Simulation summary

With r²SCAN, we obtain for rhombohedral LiLaNCl [R3m, rhombohedral] an electron band mass of 0.50 m0.
With GGA-PBEsol, we obtain for Ca2Pt3Au [R-3m] an average DOS within approximately ±0.2 eV of the Fermi level of 0.618 states/eV per atom, a G_Hill of 58.40 GPa, a Young's modulus (Voigt–Reuss–Hill average) of 153.4 GPa, an elastic tensor component C11 of 230.7 GPa, an elastic tensor component C12 of 97.80 GPa and an elastic tensor component C13 of 88.13 GPa.
As measured, MoC (phase not stated) at ambient pressure has a band gap of 0 eV (a metal, no gap). With SCAN+rVV10, we obtain for γ'-molybdenum monocarbide [P6_3/mmc, hexagonal] (under 12 GPa) a computed band gap of 0.00 eV.
Calculations on hexagonal GeSe2 (germanium diselenide) [P6_3mc, hexagonal] (-4.5% (0001) biaxial strain, out-of-plane dimension fixed) with rVV10 (remark: doubtful: it relaxed to a cell whose proportions differ from the given one's by over 8%) yield a lowest zone-center optical phonon frequency (negative if imaginary) of 32.88 1/cm.
With TASK, we obtain for Ca3La3AlGa2Si3 [C2] an average DOS within approximately ±0.4 eV of the Fermi level of 0.360 states/eV per atom.
Calculations on tetragonal YPtAuAg [I-4m2, tetragonal] (uniaxially strained by +1% along [001], zero transverse strain) with HSE yield an average DOS within approximately ±0.2 eV of the Fermi level of 0.309 states/eV per atom, a Fermi-surface average of vF of 6.826 10⁵ m/s, an elastic strain energy of 1.196 meV per atom and a uniaxial stress σ (positive in tension) of 1.999 GPa.
With TM, we obtain for Ag2AsS3 [Imm2] (-4.5% biaxial strain in the (100) plane) (remark: doubtful: it relaxed to a cell whose proportions differ from the given one's by over 8%) an average DOS within approximately ±0.2 eV of the Fermi level of 0.673 states/eV per atom, an elastic strain energy of 19.95 meV per atom and a half-trace of the in-plane stress tensor (compression negative) of -2.894 GPa.
With HSE, we obtain for tetragonal Y2LuAlO [P4/mmm, tetragonal] (under 5 GPa) an average DOS within approximately ±0.2 eV of the Fermi level of 0.505 states/eV per atom.
Calculations on tetragonal W4Cr [I4/m, tetragonal] with HSE yield an average DOS within approximately ±0.2 eV of the Fermi level of 0.348 states/eV per atom, a G_Hill of 161.1 GPa, a Young's modulus (Voigt–Reuss–Hill average) of 413.6 GPa, an elastic tensor component C11 of 539.8 GPa, an elastic tensor component C12 of 220.3 GPa and an elastic tensor component C13 of 195.9 GPa.
With SG4, we obtain for tetragonal Hf2ZrRh [P4/mmm, tetragonal] an elastic tensor component C13 of 98.46 GPa, an elastic tensor component C33 of 176.1 GPa, an elastic tensor component C44 of 75.40 GPa, a VRH Poisson's ratio of 0.317, a vL (polycrystal) of 4.187 km/s and a speed of sound (shear waves, polycrystal) of 2.170 km/s.
With TASK, we obtain for monoclinic LiCuGa2Se2S2 [C2, monoclinic] (+2.4% (010) biaxial strain, out-of-plane dimension fixed) a computed band gap of 2.02 eV.
With PBEsol+SOC, we obtain for orthorhombic Ti3Ag5 [Amm2, orthorhombic] a magnetic moment per atom of 0.31 Bohr magnetons per atom.
With PBEsol+DMFT, we obtain for cubic NbPt3 [Pm-3m, cubic] a computed band gap of 0.00 eV.
With MACE-MPA-0 (machine-learned potential), we obtain for monoclinic Li2GeS3 (lithium metathiogermanate) [Cc, monoclinic] a bulk modulus B0 of 32 GPa.
Calculations on rhombohedral MgSnCl6 [R-3, rhombohedral] with r²SCAN yield a heat of formation of -1.46 eV per atom.
Experiment gives NbCd3 (Pm-3m) a volume of 18.72 Å³/atom (diffraction). With PET-OMat-S (machine-learned potential), we obtain for cubic NbCd3 [Pm-3m, cubic] an average volume per atom of 20.1 Å³ per atom.
With vdW-DF2, we obtain for Zr2MoSi6 [C222] an average volume per atom of 16.7 Å³ per atom.
Calculations on δ′-niobium mononitride [P6_3/mmc, hexagonal] (uniaxially strained by +1.5% along [1-100], zero transverse strain) with r²SCAN (remark: without LO-TO splitting) yield a top zone-centre optical mode of 651 1/cm.
Calculations on rhombohedral CsYSeTe [R3m, rhombohedral] with GGA-PBEsol yield a bulk modulus B0 of 34 GPa.
With HSE, we obtain for CaGaAlS4 [Cmcm] a heat of formation of -1.37 eV per atom.
With B1WC, we obtain for hexagonal ScInSe2 [P6_3/mmc, hexagonal] (biaxial ε∥ = +1%, (0001) plane) an elastic strain energy of 1.124 meV per atom and a half-trace of the in-plane stress tensor (compression negative) of 0.906 GPa.
With r²SCAN, we obtain for trigonal Zn3SSe2 [P31m, trigonal] (remark: without LO-TO splitting) a top zone-centre optical mode of 303 1/cm.
Calculations on tetragonal FePt2Ni [P4/mmm, tetragonal] with GGA-PBEsol yield a heat of formation of -0.19 eV per atom.
Calculations on tetragonal TiIr2Ga [I4/mmm, tetragonal] with PET-OMat-S (machine-learned potential) yield an elastic tensor component C44 of 95.95 GPa, a VRH Poisson's ratio of 0.329, a vL (polycrystal) of 4.898 km/s, a speed of sound (shear waves, polycrystal) of 2.473 km/s and a Debye temperature (elastic) of 337.5 K.